* TiSn2 in Fddd: r²SCAN formation energy -0.21 eV per atom
* LaCoIrGe2 in I-4m2: r²SCAN formation energy -0.69 eV per atom
* B4Ir4Pd in P-1: r²SCAN formation energy -0.24 eV per atom
* GaMoTiV in F-43m: r²SCAN formation energy -0.29 eV per atom
* Cl6CsSn2Tl in C2/c: r2SCAN+rVV10 formation energy -1.45 eV per atom
* MgRuSc4 in P4/mmm: r²SCAN formation energy -0.24 eV per atom
* Br6InSrY in P-31c: r2SCAN+rVV10 formation energy -1.88 eV per atom
* BiNa3Se6Tm2 in C2/m: r2SCAN+rVV10 formation energy -1.61 eV per atom
* AgBaZn3 in Fmm2: r²SCAN formation energy -0.19 eV per atom
* Gd3Rh2Cd3 in P-62m: r²SCAN formation energy -0.56 eV per atom
* Ca2Ge3Ir4Mn in P-4m2: r²SCAN formation energy -0.68 eV per atom
* Ba6PtRh in Amm2: r2SCAN+rVV10 formation energy -0.31 eV per atom
* Ba3CaO9Rh2 in P-3m1: r²SCAN formation energy -2.13 eV per atom
* F6KMg2Tl in P4/mmm: r²SCAN formation energy -3.32 eV per atom
* Bi2SeTe2 in P2_1/m: r2SCAN+rVV10 formation energy -0.25 eV per atom [experimental value: Bi2SeTe2 (R-3m): formation enthalpy = -101.6 kJ/mol, or -0.2106 eV/atom (powder, 298 K, EMF of concentration cells)]
* GaMgPd2 in Cmcm: r²SCAN formation energy -0.70 eV per atom